r2SCAN predicts that Cs2P2SO5 (Imm2, orthorhombic) has a longest S bond length in the first coordination shell of 2.138 Å.
r2SCAN gives cubic pyrochlore calcium pyrotantalate (under uniaxial strain of -4.5% in the [111] direction, other dimensions fixed) a lowest zone-center optical phonon frequency (negative if imaginary) of 39.35 cm^-1, a mean high-frequency relative permittivity of 4.515, an orientationally averaged refractive index in the long-wavelength limit of 2.125 and a birefringence n∥ − n⊥ relative to the optic axis of -0.023.
MACE-MPA-0 (machine-learned potential) predicts that LaYMn2Co2Sb4 (C222, orthorhombic) (remark: doubtful: it relaxed to a cell whose proportions differ from the given one's by over 8%) has a Hill-averaged shear modulus GH of 30.61 GPa, an isotropic Young's modulus in the Voigt–Reuss–Hill (VRH) scheme of 81.30 GPa, a νH of 0.328, a longitudinal acoustic velocity (polycrystalline average) of 4.009 km/s, a speed of sound (shear waves, polycrystal) of 2.028 km/s and a Debye temperature from elastic constants of 245.2 K.
PBEsol predicts that ordered Ga0.75Al0.25As0.5Sb0.5 (R3m, rhombohedral) (+1% uniaxial strain parallel to [1-100]) has an average lateral strain of -0.285 %.
HSE03 gives MgYAlSi2 (P3m1, trigonal) a lowest zone-center optical phonon frequency (negative if imaginary) of 154.8 cm^-1.
r2SCAN gives VWCN (Amm2, orthorhombic) (fixed NbWCN cell) a mean nearest-neighbour (NN) spacing of 2.203 Å and a ⟨dNN⟩ (V site, 6-fold coordination) of 2.227 Å.
PET-MAD-S 1.6 (machine-learned potential) gives zinc metatitanate (ZnTiO3) (Cmc2_1, orthorhombic) an average volume per atom of 11 Å^3/atom.
PBEsol+D3(BJ)-ATM gives Cs2NaInH6 (Fm-3m) (at 1.5 GPa) an average volume per atom of 15 Å^3/atom.
PBEsol predicts that BaAs2N (C2/m) (remark: without LO-TO splitting) has a top zone-centre optical mode of 811 cm^-1.
HISS gives MgZn6Se6Te (R3m, rhombohedral) a calculated E_gap of 1.7 eV.
HSE06 predicts that MgCdInBi (Pmmm) (-2.4% uniaxial strain along [001]) has an average volume per atom of 25 Å^3/atom.
PBEsol predicts that Nb2Cr3Mo (R-3m, rhombohedral) has a longitudinal acoustic velocity (polycrystalline average) of 6.104 km/s, a speed of sound (shear waves, polycrystal) of 2.553 km/s and a Debye temperature from elastic constants of 353.9 K.
LAK predicts that BaIrPdO6 (P312, trigonal) ((0001) in-plane biaxial strain of -2.4%) has a magnetization M of 0.3 μ_B/atom.
HSE06 predicts that ordered CsNa1.5Li0.5As0.5P0.5 (Pm, monoclinic) has an ω_max(Γ) of the simulation cell of 303.7 cm^-1 and an energy relative to the composition-weighted average of Cs2Na3LiAs2 and Cs2Na3LiP2 in their Pm forms of 2.790 meV atom⁻¹.
HISS predicts that TiCu2Al (Fm-3m) has an average volume per atom of 13 Å^3/atom. In the lab, TiCu2Al (Fm-3m) shows a volume of 13.66 Å³/atom (diffraction).
PBEsol+DMFT predicts that WRh3 (Pm-3m, cubic) has a largest lasting magnetic moment of any d shell in the paramagnetic regime of 0.085 μ_B, a largest instantaneous d-shell magnetic moment of 1.275 μ_B and a quasiparticle mass renormalization of 1.139.